Within DD-RSH-CAM, C$_{12}$H$_4$Cl$_4$S$_4$ in #14 (2 GPa) is found to have a calculated direct band gap of 4.253 eV. Hf$_3$VS$_2$Se$_6$ in #156 was studied in r2SCAN+D3(BJ), where its density of states within about 0.4 eV of the Fermi energy equals 0.240 states/eV per atom, its electron spin polarization in an energy window around E$_F$ equals 66.93 % and its maximum atom-resolved spin moment equals 1.477 μB. ε-TeI$_4$ (+1.2% (001) biaxial strain) was studied in HSE06+D3, where its energy difference ΔE with respect to the unstrained lattice equals 0.154 meV/atom and its ⟨σ$_∥$⟩ (tension positive) equals 0.093 GPa. Within N12, ordered MgS$_{0.25}$Se$_{0.5}$Te$_{0.25}$ in #42 is found to have a V/N of 26 Å^3/atom. Within DFT (PBEsol), Bi$_2$S$_3$ in #159 is found to have an electron effective mass m* of 0.22 m₀. When Bi2S3 (Pnma) is measured, the electron mass is 0.76 m_e (polycrystal, 3.4e+19 carriers per cm³, 295 K). HfRh$_4$In$_2$Si in #123 (ε$_{biax}$ = +2% in the (001) plane, all other strains zero) was studied in HSEsol, where its calculated electronic band gap equals 0.0 eV. Co$_2$NiCu in #99 was studied in DFT-LDA (remark: without LO-TO splitting), where its highest optical phonon frequency at Γ equals 295 cm-1. Within DFT-LDA, ordered Li$_2$Si$_{0.5}$Ge$_{0.5}$S$_3$ in #8 is found to have a calculated electronic band gap of 1.2 eV. Within DFT-LDA, Hf$_3$Te$_2$Se in #155 is found to have an incompressibility of 130 GPa. Within PET-MAD-S 1.6 (machine-learned potential), Ca$_2$Ir$_3$As$_4$ in #99 (uniaxially strained by +0.75% along [001]) is found to have a V/N of 19 Å^3/atom. Within PBEsol+SOC, NbVSe$_4$ in #6 (at the lattice parameters of NbMoSe$_4$) is found to have a net magnetization of 0.3 μ_B/atom. Within r2SCAN meta-GGA, Sr$_2$PbB$_3$P$_3$O$_{15}$ in #5 is found to have a V/N of 12 Å^3/atom. MnPt$_{15}$ in #221 was studied in DFT (PBEsol), where its ΔE$_f$ equals 0.1 eV per atom. Li$_8$Cu in #139 was studied in PET-OMat-S (machine-learned potential) (remark: without LO-TO splitting), where its highest optical phonon frequency at Γ equals 369 cm-1. Within HSE06 hybrid DFT, ZnGeO$_3$ in #38 is found to have a V/N of 14 Å^3/atom. Sc$_5$RuAu$_4$ in #123 was studied in DFT (PBEsol), where its density of states within about 0.2 eV of the Fermi energy equals 0.709 states/eV per atom.